Relaxed structures from a DFT study of Cd on Si's site in HfSiO4 (I41/amd)

They can include metastable forms and reference structures, such as a clean host or a free molecule. Learned potentials proposed many of the starting structures, and made any amorphous part.

A periodic cell (CdHf16O64Si15, net moment 2 μB), relaxed in HSE06 with forces of up to 0.27 eV/Å left:
96
Lattice="6.5812 -6.5812 5.9708 6.5812 6.5812 5.9708 -6.5812 -6.5812 5.9708" pbc="T T T"
O -1.201 -1.614 2.653
O 1.207 -1.619 2.674
O 1.369 1.29 3.705
Si -0.007 -1.639 3.752
Hf 3.351 1.61 3.833
O 3.357 -0.464 4.149
O 3.285 -2.875 4.15
O -0.006 -2.884 4.794
O -0.07 -0.496 4.896
Hf -0.005 -4.944 5.227
Si 3.276 -1.661 5.224
O 4.443 -5.007 5.555
O -4.533 -4.899 5.654
O -2.096 -4.922 5.663
O 2.053 -4.942 5.657
O 4.553 1.635 5.684
O 2.13 1.677 5.809
O 2.062 -1.652 6.298
O 4.472 -1.579 6.3
Hf 6.546 -1.587 6.617
Si -3.318 -4.953 6.728
Si 3.298 -4.944 6.698
O 6.227 -3.568 6.744
Hf -0.015 -1.667 6.728
Hf 6.578 4.893 6.73
Si 3.371 1.651 6.8
O 6.565 -6.192 6.866
O -0.017 -6.145 7.108
O -0.016 -3.727 7.125
O 6.59 0.447 7.138
O 6.587 2.849 7.157
O -3.297 -6.169 7.79
O 3.323 -6.138 7.797
O -3.408 -3.76 7.833
O 3.319 -3.729 7.774
O 3.351 0.434 7.858
O 3.39 2.87 7.855
Hf -3.29 -8.229 8.206
Hf 3.301 -8.216 8.207
Si -0.008 -4.941 8.191
Cd 7.009 -4.508 8.21
Hf 3.288 -1.647 8.214
Si 6.577 1.636 8.23
O -1.21 -8.168 8.563
O 1.225 -8.129 8.566
O 7.759 -1.765 8.586
O -1.227 -1.668 8.637
O 1.203 -1.66 8.626
O 5.349 -1.652 8.631
O -1.198 -4.929 9.281
O 1.205 -4.931 9.263
O 5.374 1.628 9.314
O 7.79 1.629 9.296
Si 0.007 -8.147 9.621
O 5.327 -4.955 9.554
Hf 3.248 -4.938 9.686
Si 6.566 -1.673 9.691
Si -0.005 -1.646 9.704
Hf 3.29 1.648 9.741
Hf 9.852 1.627 9.698
O 3.282 -9.427 10.12
O 3.28 -7.01 10.128
O 3.259 -2.864 10.108
O 9.88 -2.883 10.132
O 9.83 -0.466 10.092
O 3.264 -0.436 10.145
O 0.034 -9.388 10.612
O -0.008 -6.965 10.738
O 0.003 -2.853 10.789
O 6.617 -2.888 10.765
O 6.596 -0.452 10.756
O -0.002 -0.413 10.753
Hf -0.058 -11.447 11.104
Si 3.276 -8.225 11.199
Hf 0.022 -4.913 11.194
Si 3.274 -1.663 11.197
Si 9.874 -1.661 11.192
Hf 6.654 -4.993 11.288
O 2.084 -4.934 11.602
O 4.523 -4.94 11.637
O 4.501 -1.673 12.247
O 4.47 -8.268 12.3
O 2.056 -8.219 12.26
O 2.072 -1.679 12.285
O 8.672 -1.655 12.27
O 11.09 -1.657 12.262
Hf 6.587 -1.646 12.649
Si 3.292 -4.942 12.688
O 6.589 -6.162 13.142
O 6.594 -3.707 13.122
O 3.269 -6.164 13.754
O 3.276 -3.735 13.767
Hf 3.276 -8.243 14.185
Si 6.594 -4.924 14.18
O 5.356 -4.928 15.219
O 7.81 -4.923 15.24

A periodic cell (CdHf16O64Si15, charge -2), relaxed in HSE06 with forces of up to 0.15 eV/Å left:
96
Lattice="6.5812 -6.5812 5.9708 6.5812 6.5812 5.9708 -6.5812 -6.5812 5.9708" pbc="T T T"
O -1.204 -1.611 2.65
O 1.231 -1.598 2.679
Si 0.001 -1.634 3.726
O 1.409 1.344 3.731
Hf 3.329 1.626 3.849
O 3.384 -0.458 4.141
O 3.303 -2.87 4.163
O 0.002 -2.881 4.777
O -0.06 -0.499 4.88
Hf 0.001 -4.944 5.221
Si 3.296 -1.647 5.221
O 4.445 -5.004 5.563
O -4.501 -4.901 5.635
O -2.082 -4.927 5.661
O 2.063 -4.94 5.664
O 4.548 1.642 5.683
O 2.11 1.705 5.851
O 2.073 -1.639 6.278
O 4.484 -1.559 6.3
Hf 6.567 -1.615 6.592
Si -3.306 -4.945 6.73
Si 3.309 -4.942 6.716
O 6.286 -3.535 6.713
Hf -0.004 -1.668 6.7
Hf 6.585 5.028 6.658
Si 3.366 1.661 6.803
O 6.564 -6.209 6.854
O 0.002 -6.146 7.103
O 0.003 -3.737 7.109
O 6.589 0.453 7.142
O 6.593 2.878 7.15
O -3.29 -6.17 7.777
O 3.33 -6.147 7.791
O -3.362 -3.743 7.817
O 3.346 -3.711 7.763
O 3.366 0.434 7.856
O 3.406 2.879 7.863
Hf -3.291 -8.217 8.209
Hf 3.321 -8.203 8.205
Si 0.029 -4.944 8.2
Cd 6.903 -4.624 8.207
Hf 3.307 -1.653 8.204
Si 6.58 1.665 8.212
O -1.204 -8.158 8.556
O 1.24 -8.123 8.551
O -1.224 -1.721 8.585
O 1.222 -1.708 8.576
O 7.781 -1.726 8.595
O 5.354 -1.65 8.635
O -1.185 -4.935 9.269
O 1.239 -4.929 9.264
O 5.378 1.638 9.31
O 7.787 1.64 9.302
Si 0.022 -8.157 9.61
O 5.315 -4.966 9.557
Si 0.004 -1.694 9.641
Si 6.579 -1.668 9.682
Hf 9.857 1.634 9.714
Hf 3.293 1.651 9.729
Hf 3.39 -4.937 9.753
O 3.292 -9.432 10.122
O 3.282 -7.018 10.129
O 3.276 -2.852 10.11
O 9.889 -2.868 10.123
O 9.849 -0.458 10.1
O 3.275 -0.43 10.137
O 0.064 -9.41 10.567
O -0.002 -0.448 10.626
O 0.005 -6.974 10.729
O 0.01 -2.873 10.749
O 6.619 -2.864 10.776
O 6.598 -0.444 10.752
Hf -0.04 -11.518 11.151
Si 3.287 -8.227 11.195
Hf 6.588 -4.983 11.233
Hf 0.035 -4.907 11.192
Si 3.289 -1.654 11.192
Si 9.877 -1.655 11.188
O 2.069 -4.933 11.634
O 4.494 -4.941 11.755
O 4.512 -1.666 12.247
O 4.484 -8.256 12.284
O 2.075 -8.218 12.26
O 2.09 -1.669 12.273
O 8.673 -1.652 12.26
O 11.087 -1.659 12.254
Si 3.249 -4.938 12.742
Hf 6.594 -1.651 12.652
O 6.579 -6.177 13.137
O 6.578 -3.702 13.133
O 3.224 -6.167 13.797
O 3.235 -3.721 13.808
Hf 3.277 -8.247 14.178
Si 6.589 -4.935 14.177
O 5.348 -4.942 15.218
O 7.822 -4.943 15.221

A periodic cell (CdHf16O64Si15, charge -3, net moment 1 μB), relaxed in HSE06 with forces of up to 0.12 eV/Å left:
96
Lattice="6.5812 -6.5812 5.9708 6.5812 6.5812 5.9708 -6.5812 -6.5812 5.9708" pbc="T T T"
O 1.263 -1.771 2.575
O -1.115 -1.439 2.654
Si 0.146 -1.268 3.765
Hf 3.26 1.548 3.76
O 1.06 0.232 3.889
O 3.504 -0.498 4.104
O 3.299 -2.891 4.168
O 0.161 -2.713 4.762
Hf 0.029 -4.828 5.177
Si 3.296 -1.654 5.208
O 4.474 -4.978 5.602
O -4.447 -4.874 5.603
O -2.041 -4.922 5.645
O 2.08 -4.944 5.646
O 4.494 1.633 5.633
O 2.079 1.718 5.634
O 4.477 -1.62 6.307
O 2.065 -1.549 6.256
Hf 6.563 -1.651 6.624
Si -3.266 -4.941 6.704
Si 3.308 -4.927 6.719
Hf -0.067 -1.658 6.697
Si 3.282 1.687 6.709
Hf 6.626 5.046 6.719
O 6.694 -6.166 6.92
O 6.461 -3.585 6.872
O 0.012 -6.133 7.102
O 0.004 -3.728 7.097
O 6.569 0.453 7.138
O 6.545 2.869 7.098
O -3.318 -6.173 7.76
O 3.314 -6.124 7.805
O -3.323 -3.767 7.818
O 3.298 -3.69 7.754
O 3.282 0.475 7.79
O 3.329 2.897 7.787
Hf -3.295 -8.257 8.176
Hf 3.395 -8.176 8.227
Si 0.005 -4.937 8.193
Hf 3.293 -1.627 8.18
Si 6.579 1.685 8.185
Cd 7.222 -4.691 8.424
O -1.174 -8.196 8.538
O 1.272 -8.147 8.585
O -1.22 -1.682 8.61
O 1.229 -1.683 8.595
O 7.78 -1.686 8.61
O 5.348 -1.608 8.634
O -1.233 -4.917 9.248
O 1.21 -4.91 9.268
O 5.379 1.706 9.285
O 7.796 1.66 9.268
O 5.328 -4.887 9.495
Si 0.029 -8.168 9.622
Hf 3.397 -4.92 9.737
Si 0.013 -1.662 9.664
Si 6.57 -1.637 9.695
Hf 9.88 1.626 9.712
Hf 3.293 1.675 9.691
O 3.348 -9.412 10.09
O 9.908 -2.881 10.12
O 3.291 -2.833 10.084
O 9.877 -0.458 10.115
O 3.302 -0.402 10.103
O 3.284 -7.001 10.161
O 0.007 -9.398 10.634
O -0.016 -6.97 10.722
O 0.002 -2.86 10.746
O 0.012 -0.419 10.66
O 6.606 -0.393 10.744
O 6.605 -2.838 10.785
O 5.92 -7.116 11.053
Hf -0.004 -11.502 11.246
Si 3.297 -8.235 11.208
Hf 6.499 -5.088 11.203
Hf -0.002 -4.902 11.181
Si 9.903 -1.668 11.193
Si 3.317 -1.632 11.16
O 2.042 -4.927 11.633
O 4.459 -4.902 11.731
O 2.045 -8.212 12.233
O 2.114 -1.668 12.224
O 4.525 -1.642 12.232
O 8.697 -1.635 12.265
O 11.11 -1.641 12.271
O 4.398 -8.435 12.381
Hf 6.62 -1.642 12.645
Si 3.224 -4.954 12.731
O 6.598 -3.703 13.123
O 6.623 -6.157 13.17
O 3.24 -6.185 13.781
O 3.258 -3.746 13.801
Hf 3.263 -8.275 14.196
Si 6.595 -4.906 14.197
O 5.352 -4.93 15.234
O 7.823 -4.891 15.249

A periodic cell (CdHf16O64Si15, charge -4), relaxed in HSE06 with forces of up to 0.14 eV/Å left:
96
Lattice="6.5812 -6.5812 5.9708 6.5812 6.5812 5.9708 -6.5812 -6.5812 5.9708" pbc="T T T"
O 1.246 -1.826 2.55
O -1.118 -1.46 2.657
Si 0.15 -1.306 3.778
Hf 3.182 1.542 3.755
O 1.121 0.065 3.982
O 3.541 -0.506 4.097
O 3.288 -2.895 4.171
O 0.157 -2.732 4.774
Hf 0.029 -4.834 5.184
Si 3.289 -1.648 5.203
O 4.469 -4.987 5.597
O -2.044 -4.944 5.63
O 2.078 -4.943 5.643
O -4.443 -4.85 5.615
O 4.499 1.639 5.648
O 2.079 1.709 5.653
O 2.069 -1.564 6.27
O 4.472 -1.615 6.304
Hf 6.555 -1.65 6.621
Si -3.255 -4.934 6.712
Si 3.304 -4.93 6.716
Hf -0.078 -1.637 6.696
Si 3.29 1.685 6.714
Hf 6.624 5.061 6.726
O 6.707 -6.153 6.946
O 6.407 -3.58 6.864
O 0.008 -6.129 7.103
O -0.006 -3.719 7.099
O 6.563 0.452 7.135
O 6.537 2.867 7.089
O 3.298 -3.692 7.749
O -3.327 -6.173 7.756
O 3.3 -6.132 7.796
O -3.2 -3.748 7.8
O 3.291 0.473 7.797
O 3.326 2.898 7.792
Hf -3.305 -8.252 8.179
Hf 3.393 -8.177 8.224
Si -0.009 -4.93 8.197
Hf 3.288 -1.629 8.176
Si 6.58 1.687 8.179
O -1.175 -8.202 8.539
Cd 7.285 -4.559 8.472
O 1.275 -8.145 8.588
O -1.215 -1.655 8.611
O 1.234 -1.678 8.606
O 5.345 -1.601 8.629
O 7.778 -1.638 8.612
O -1.233 -4.923 9.259
O 1.208 -4.905 9.263
O 5.38 1.713 9.281
O 7.801 1.663 9.26
O 5.306 -4.947 9.448
Si 0.03 -8.171 9.621
Hf 3.394 -4.922 9.74
Si 0.013 -1.652 9.669
Si 6.564 -1.623 9.697
Hf 9.888 1.626 9.699
Hf 3.29 1.675 9.692
O 3.357 -9.411 10.096
O 9.919 -2.874 10.12
O 3.3 -2.829 10.082
O 9.876 -0.451 10.117
O 3.299 -0.4 10.106
O 3.257 -7.005 10.157
O 0.016 -9.403 10.631
O -0.009 -6.975 10.724
O -0.003 -2.855 10.742
O 0.012 -0.413 10.671
O 6.602 -0.372 10.739
O 6.545 -2.8 10.808
O 5.862 -7.133 11.037
Hf 6.541 -5.12 11.109
Si 3.295 -8.232 11.211
Hf -0.02 -4.898 11.17
Si 9.901 -1.666 11.192
Si 3.314 -1.63 11.161
Hf -0.004 -11.505 11.268
O 2.042 -4.926 11.637
O 4.47 -4.886 11.706
O 2.042 -8.232 12.236
O 2.105 -1.666 12.216
O 4.511 -1.625 12.244
O 8.691 -1.637 12.257
O 11.106 -1.632 12.274
O 4.39 -8.418 12.389
Hf 6.61 -1.65 12.648
Si 3.243 -4.949 12.716
O 6.61 -3.688 13.135
O 6.647 -6.159 13.158
O 3.254 -6.182 13.769
O 3.274 -3.743 13.794
Hf 3.266 -8.283 14.206
Si 6.604 -4.909 14.184
O 5.357 -4.938 15.224
O 7.828 -4.899 15.249

A periodic cell (CdHf16O64Si15, charge -1, net moment 1 μB), relaxed in HSE06 with forces of up to 0.12 eV/Å left:
96
Lattice="6.5812 -6.5812 5.9708 6.5812 6.5812 5.9708 -6.5812 -6.5812 5.9708" pbc="T T T"
O -1.197 -1.606 2.641
O 1.23 -1.598 2.68
Si -0.001 -1.629 3.73
O 1.377 1.32 3.704
Hf 3.358 1.618 3.814
O 3.378 -0.457 4.141
O 3.304 -2.871 4.161
O 0.001 -2.874 4.781
O -0.078 -0.487 4.876
Hf 0.004 -4.938 5.221
Si 3.295 -1.649 5.221
O 4.457 -5.021 5.565
O -4.499 -4.896 5.629
O -2.076 -4.922 5.662
O 2.069 -4.942 5.661
O 4.546 1.639 5.669
O 2.109 1.684 5.794
O 2.072 -1.639 6.281
O 4.487 -1.566 6.301
Hf 6.562 -1.585 6.627
Si -3.303 -4.951 6.721
Si 3.314 -4.944 6.711
O 6.264 -3.567 6.738
Hf -0.008 -1.667 6.7
Hf 6.595 5.014 6.685
Si 3.354 1.656 6.78
O 6.637 -6.172 6.882
O 0.011 -6.147 7.11
O 0.009 -3.735 7.113
O 6.594 0.461 7.143
O 6.599 2.884 7.144
O -3.281 -6.168 7.782
O 3.337 -6.141 7.801
O -3.402 -3.757 7.824
O 3.346 -3.714 7.762
O 3.352 0.437 7.843
O 3.382 2.875 7.84
Hf -3.287 -8.228 8.206
Hf 3.318 -8.206 8.207
Si 0.038 -4.941 8.197
Cd 6.939 -4.586 8.206
Hf 3.297 -1.649 8.207
Si 6.584 1.677 8.215
O -1.202 -8.173 8.57
O 1.237 -8.142 8.573
O 7.768 -1.763 8.589
O -1.227 -1.716 8.596
O 1.215 -1.692 8.585
O 5.356 -1.644 8.631
O -1.177 -4.931 9.27
O 1.246 -4.925 9.268
O 5.378 1.649 9.302
O 7.79 1.648 9.3
O 5.353 -4.886 9.53
Si 0.018 -8.17 9.632
Hf 3.376 -4.93 9.729
Si -0.001 -1.686 9.653
Si 6.574 -1.665 9.692
Hf 9.858 1.63 9.712
Hf 3.297 1.654 9.725
O 3.293 -9.427 10.113
O 3.299 -7.01 10.13
O 3.274 -2.852 10.109
O 9.889 -2.879 10.126
O 9.839 -0.468 10.092
O 3.278 -0.427 10.134
O 0.047 -9.415 10.618
O 0.001 -6.979 10.744
O -0.011 -0.448 10.659
O 0.011 -2.866 10.761
O 6.629 -2.861 10.785
O 6.602 -0.438 10.751
Hf -0.03 -11.529 11.129
Si 3.283 -8.226 11.194
Hf 0.044 -4.9 11.192
Si 3.292 -1.651 11.191
Si 9.88 -1.66 11.19
Hf 6.577 -4.973 11.254
O 2.077 -4.932 11.623
O 4.496 -4.956 11.724
O 4.516 -1.665 12.248
O 4.476 -8.268 12.291
O 2.064 -8.217 12.257
O 2.092 -1.669 12.275
O 8.679 -1.649 12.27
O 11.096 -1.645 12.253
Si 3.257 -4.944 12.73
Hf 6.597 -1.647 12.66
O 6.578 -6.174 13.135
O 6.582 -3.708 13.128
O 3.227 -6.171 13.788
O 3.252 -3.728 13.798
Hf 3.279 -8.245 14.176
Si 6.588 -4.937 14.177
O 5.351 -4.947 15.22
O 7.817 -4.942 15.226

A periodic cell (CdHf16O64Si15), relaxed in HSE06 with forces of up to 0.18 eV/Å left:
96
Lattice="6.5812 -6.5812 5.9708 6.5812 6.5812 5.9708 -6.5812 -6.5812 5.9708" pbc="T T T"
O -1.201 -1.605 2.639
O 1.215 -1.601 2.681
Si -0.012 -1.626 3.74
O 1.347 1.312 3.699
Hf 3.388 1.608 3.789
O 3.353 -0.456 4.146
O 3.296 -2.874 4.161
O -0.009 -2.868 4.79
O -0.094 -0.477 4.878
Hf 0.002 -4.935 5.226
Si 3.283 -1.654 5.225
O 4.46 -5.033 5.572
O -4.505 -4.898 5.619
O -2.08 -4.92 5.665
O 2.069 -4.945 5.66
O 4.532 1.632 5.66
O 2.088 1.661 5.763
O 2.064 -1.642 6.289
O 4.481 -1.582 6.303
Si -3.312 -4.959 6.712
Si 3.311 -4.95 6.71
Hf -0.019 -1.666 6.708
Hf 6.544 -1.551 6.66
Hf 6.59 4.986 6.71
O 6.246 -3.591 6.75
Si 3.337 1.645 6.765
O 6.695 -6.141 6.908
O 0.012 -6.151 7.117
O 0.008 -3.734 7.116
O 6.593 2.884 7.146
O 6.59 0.47 7.151
O -3.282 -6.165 7.79
O 3.332 -6.139 7.811
O -3.45 -3.773 7.828
O 3.337 -3.721 7.768
O 3.334 0.432 7.833
O 3.354 2.867 7.823
Hf -3.293 -8.239 8.21
Hf 3.306 -8.212 8.209
Si 0.04 -4.941 8.193
Cd 6.959 -4.558 8.211
Hf 3.278 -1.65 8.211
Si 6.577 1.684 8.227
O -1.212 -8.185 8.588
O 1.223 -8.165 8.598
O 7.745 -1.808 8.591
O -1.238 -1.714 8.611
O 1.199 -1.681 8.601
O 5.353 -1.638 8.63
O -1.174 -4.929 9.269
O 1.24 -4.925 9.274
O 5.368 1.656 9.304
O 7.784 1.653 9.305
O 5.376 -4.825 9.513
Si 0.001 -8.181 9.656
Hf 3.341 -4.927 9.709
Si -0.013 -1.685 9.671
Si 6.559 -1.668 9.708
Hf 9.853 1.624 9.716
Hf 3.29 1.652 9.717
O 3.282 -9.426 10.111
O 3.297 -7.007 10.134
O 3.266 -2.854 10.111
O 9.881 -2.893 10.131
O 9.818 -0.479 10.091
O 3.273 -0.43 10.136
O 0.018 -9.43 10.659
O -0.023 -0.45 10.697
O -0.012 -6.986 10.761
O 0.003 -2.867 10.774
O 6.619 -2.86 10.802
O 6.599 -0.436 10.754
Hf -0.031 -11.543 11.11
Si 3.269 -8.226 11.197
Hf 0.036 -4.901 11.194
Si 3.284 -1.653 11.196
Si 9.873 -1.668 11.194
Hf 6.557 -4.967 11.281
O 2.07 -4.934 11.617
O 4.486 -4.96 11.694
O 4.458 -8.28 12.3
O 2.045 -8.219 12.261
O 2.083 -1.671 12.281
O 4.507 -1.663 12.256
O 8.674 -1.655 12.28
O 11.093 -1.639 12.257
Si 3.252 -4.95 12.72
Hf 6.59 -1.646 12.674
O 6.561 -6.174 13.136
O 6.572 -3.716 13.132
O 3.222 -6.174 13.781
O 3.256 -3.738 13.791
Hf 3.276 -8.243 14.183
Si 6.576 -4.943 14.181
O 5.344 -4.956 15.225
O 7.802 -4.946 15.23

A periodic cell (CdHf16O64Si15), relaxed in HSE06 with forces of up to 0.12 eV/Å left:
96
Lattice="6.5812 -6.5812 5.9708 6.5812 6.5812 5.9708 -6.5812 -6.5812 5.9708" pbc="T T T"
O -1.198 -1.61 2.651
O 1.209 -1.622 2.677
O 1.36 1.282 3.694
Si -0.006 -1.639 3.753
Hf 3.338 1.608 3.834
O 3.359 -0.467 4.148
O 3.286 -2.877 4.152
O -0.006 -2.884 4.794
O -0.075 -0.493 4.895
Hf -0.009 -4.945 5.223
Si 3.275 -1.661 5.225
O 4.443 -5.012 5.554
O -4.531 -4.891 5.653
O -2.095 -4.921 5.665
O 2.053 -4.943 5.656
O 4.551 1.634 5.684
O 2.136 1.677 5.807
O 2.06 -1.651 6.298
O 4.47 -1.578 6.302
Hf 6.546 -1.598 6.616
Si -3.317 -4.952 6.729
Si 3.298 -4.943 6.697
Hf -0.019 -1.667 6.725
Hf 6.58 4.881 6.734
O 6.586 -6.205 6.847
O 6.218 -3.578 6.756
Si 3.372 1.652 6.804
O -0.018 -6.143 7.107
O -0.017 -3.727 7.127
O 6.59 0.439 7.139
O 6.587 2.842 7.156
O -3.299 -6.173 7.785
O 3.326 -6.135 7.799
O -3.409 -3.758 7.835
O 3.315 -3.728 7.774
O 3.349 0.435 7.861
O 3.389 2.872 7.856
Hf -3.29 -8.23 8.203
Hf 3.304 -8.215 8.211
Si -0.015 -4.941 8.191
Cd 7.026 -4.492 8.21
Hf 3.29 -1.645 8.218
Si 6.577 1.63 8.229
O -1.21 -8.169 8.56
O 1.228 -8.129 8.564
O 7.76 -1.765 8.587
O -1.227 -1.668 8.638
O 1.202 -1.657 8.626
O 5.346 -1.655 8.636
O -1.205 -4.928 9.282
O 1.197 -4.931 9.265
O 5.374 1.626 9.312
O 7.792 1.627 9.293
Si 0.008 -8.146 9.616
O 5.314 -4.932 9.574
Hf 3.239 -4.938 9.689
Si 6.567 -1.673 9.692
Si -0.005 -1.644 9.705
Hf 3.293 1.649 9.745
Hf 9.85 1.626 9.693
O 3.285 -9.425 10.118
O 3.279 -7.008 10.129
O 3.252 -2.865 10.107
O 9.878 -2.882 10.133
O 9.83 -0.467 10.091
O 3.26 -0.434 10.147
O 0.033 -9.382 10.613
O -0.01 -6.967 10.736
O 0.004 -2.853 10.789
O 6.627 -2.886 10.768
O 6.598 -0.451 10.756
O -0.006 -0.409 10.753
Hf -0.056 -11.437 11.105
Si 3.277 -8.225 11.199
Hf 0.019 -4.918 11.197
Si 3.273 -1.664 11.195
Si 9.875 -1.66 11.192
Hf 6.662 -4.993 11.286
O 2.084 -4.933 11.602
O 4.529 -4.943 11.639
O 4.502 -1.676 12.244
O 4.47 -8.269 12.3
O 2.054 -8.221 12.257
O 2.072 -1.685 12.284
O 8.675 -1.651 12.274
O 11.091 -1.657 12.263
Hf 6.586 -1.644 12.646
Si 3.293 -4.943 12.687
O 6.593 -6.161 13.142
O 6.599 -3.707 13.121
O 3.269 -6.164 13.753
O 3.28 -3.735 13.765
Hf 3.275 -8.243 14.179
Si 6.596 -4.922 14.181
O 5.357 -4.925 15.22
O 7.811 -4.919 15.241

A periodic cell (CdHf16O64Si15, charge +4, net moment 2 μB), relaxed in DD-RSH-CAM with forces of up to 0.18 eV/Å left:
96
Lattice="6.5812 -6.5812 5.9708 6.5812 6.5812 5.9708 -6.5812 -6.5812 5.9708" pbc="T T T"
Cd 1.041 0.74 1.782
O 1.166 -1.41 2.642
O -1.177 -1.626 2.675
Si -0.003 -1.591 3.796
Hf 3.567 1.714 3.781
O 3.272 -2.793 4.106
O 3.334 -0.38 4.132
O 0.065 -2.845 4.782
O 0.039 -0.409 4.885
Hf 0.053 -4.946 5.218
Si 3.315 -1.6 5.211
O 2.14 1.669 5.533
O -2.05 -4.888 5.628
O 2.128 -4.94 5.635
O 4.537 -4.778 5.639
O -4.526 -4.867 5.744
O 4.569 1.684 5.658
O 2.117 -1.594 6.292
O 4.533 -1.642 6.278
Si 3.33 -4.88 6.714
Si -3.215 -4.821 6.7
Hf 0.044 -1.654 6.724
Hf 6.615 -1.621 6.715
Si 3.309 1.67 6.692
Hf 6.517 4.591 6.846
O 6.765 -3.861 7.029
O 0.031 -6.111 7.11
O 0.043 -3.708 7.117
O 6.619 0.361 7.136
O 6.666 2.688 7.181
O 3.395 -6.093 7.792
O -3.358 -6.048 7.812
O 3.216 -3.691 7.798
O 3.297 0.469 7.766
O 3.305 2.865 7.775
O -3.242 -3.698 7.852
Hf -3.208 -8.258 8.202
Hf 3.271 -8.198 8.212
Si 0.075 -4.91 8.17
Hf 3.327 -1.623 8.199
Si 6.622 1.492 8.262
O -1.183 -8.144 8.601
O 1.221 -8.148 8.598
O 1.239 -1.665 8.62
O 5.419 -1.73 8.6
O 7.821 -1.677 8.626
O -1.173 -1.631 8.662
O 5.285 -4.559 8.775
O 6.285 -5.128 9.319
O -1.104 -4.905 9.283
O 1.23 -4.912 9.291
O 5.406 1.592 9.291
O 7.824 1.568 9.311
Si 0.025 -8.116 9.66
Hf 3.212 -4.887 9.693
Si 0.051 -1.696 9.675
Si 6.612 -1.703 9.698
Hf 3.345 1.671 9.666
Hf 9.876 1.664 9.722
O 3.313 -9.406 10.11
O 3.33 -6.984 10.115
O 3.279 -2.822 10.137
O 9.894 -2.838 10.133
O 3.284 -0.401 10.125
O 9.962 -0.419 10.145
O 0.351 -0.269 10.583
O 0.015 -9.306 10.745
O 0.029 -6.951 10.762
O 6.628 -2.911 10.777
O -0.002 -2.797 10.836
O 6.582 -0.478 10.762
Hf -0.021 -11.286 11.011
Si 3.326 -8.199 11.192
Hf 0.079 -4.98 11.209
Si 3.264 -1.608 11.206
Si 9.896 -1.634 11.21
Hf 6.604 -4.921 11.439
O 2.116 -4.92 11.614
O 4.527 -4.912 11.554
O 13.006 -0.08 11.891
O 2.114 -8.221 12.267
O 4.532 -8.211 12.275
O 11.083 -1.747 12.308
O 2.057 -1.629 12.31
O 4.481 -1.604 12.28
O 8.682 -1.601 12.269
Hf 6.602 -1.592 12.646
Si 3.337 -4.919 12.673
O 6.59 -3.682 13.14
O 6.638 -6.108 13.185
O 3.309 -3.714 13.75
O 3.346 -6.11 13.757
Hf 3.317 -8.169 14.186
Si 6.621 -4.875 14.211
O 5.39 -4.865 15.239
O 7.832 -4.78 15.25

A periodic cell (CdHf16O64Si15, charge +3, net moment 1 μB), relaxed in DD-RSH-CAM with forces of up to 0.19 eV/Å left:
96
Lattice="6.5812 -6.5812 5.9708 6.5812 6.5812 5.9708 -6.5812 -6.5812 5.9708" pbc="T T T"
O -1.198 -1.594 2.61
O 1.178 -1.597 2.608
Si -0.008 -1.624 3.715
Hf 3.348 1.534 3.874
O 3.26 -2.896 4.129
O 3.34 -0.505 4.171
O -0.004 -2.853 4.766
O -0.041 -0.459 4.823
Hf -0.01 -4.924 5.225
Si 3.28 -1.713 5.224
O 4.453 -5.006 5.542
O -2.138 -4.973 5.605
O 2.048 -4.945 5.613
O 4.566 1.62 5.685
O -4.64 -4.939 5.792
O 2.168 1.625 5.777
O 2.084 -1.68 6.308
O 4.499 -1.689 6.286
Si -3.294 -4.995 6.715
Si 3.259 -4.966 6.665
Hf 0.002 -1.651 6.688
Hf 6.512 -1.388 6.65
Hf 6.576 4.778 6.73
Si 3.387 1.628 6.794
O -0.025 -6.147 7.13
O -0.04 -3.727 7.115
O 6.593 0.514 7.102
O 6.593 2.846 7.122
O 6.176 -4.554 7.177
O -3.261 -3.726 7.748
O -3.256 -6.167 7.81
O 3.244 -6.16 7.764
O 3.316 -3.769 7.759
O 3.382 0.414 7.844
O 3.381 2.841 7.844
O 5.69 -5.475 7.96
Hf -3.283 -8.247 8.194
Hf 3.267 -8.243 8.208
Si -0.033 -4.934 8.182
Cd 7.798 -3.675 8.201
Hf 3.267 -1.674 8.214
Si 6.591 1.674 8.226
O -1.205 -8.28 8.631
O 1.195 -8.268 8.641
O 5.385 -1.652 8.559
O 7.75 -1.596 8.593
O -1.176 -1.583 8.653
O 1.213 -1.612 8.653
O 5.366 -5.006 9.099
O -1.194 -4.923 9.295
O 1.18 -4.917 9.258
O 5.393 1.648 9.284
O 7.798 1.633 9.262
O 7.926 -5.156 9.542
Si -0.01 -8.254 9.705
Hf 3.179 -4.961 9.678
Si 0.024 -1.603 9.733
Si 6.523 -1.609 9.705
Hf 3.331 1.629 9.701
Hf 9.844 1.635 9.65
O 3.272 -9.459 10.144
O 3.25 -7.042 10.113
O 3.287 -2.866 10.089
O 9.848 -2.869 10.091
O 9.864 -0.457 10.088
O 3.272 -0.45 10.136
O -0.015 -6.997 10.742
O 6.588 -2.888 10.671
O 0.009 -2.838 10.773
O 6.545 -0.433 10.778
Hf -0.053 -11.514 10.945
O -0.023 -9.418 10.867
O 0.001 -0.428 10.886
Hf 0.021 -4.895 11.133
Si 3.259 -8.244 11.202
Hf 6.739 -4.983 11.204
Si 3.283 -1.671 11.19
Si 9.86 -1.667 11.178
O 4.529 -4.939 11.487
O 2.095 -4.937 11.582
O 11.082 -1.658 12.247
O 2.037 -8.261 12.283
O 4.477 -8.216 12.276
O 2.068 -1.667 12.262
O 4.495 -1.675 12.258
O 8.659 -1.666 12.263
Si 3.357 -4.925 12.612
Hf 6.572 -1.649 12.684
O 6.627 -3.726 13.046
O 6.628 -6.157 13.074
O 3.331 -6.131 13.703
O 3.315 -3.739 13.71
Si 6.62 -4.93 14.096
Hf 3.407 -8.146 14.177
O 5.399 -4.932 15.163
O 7.797 -4.93 15.217
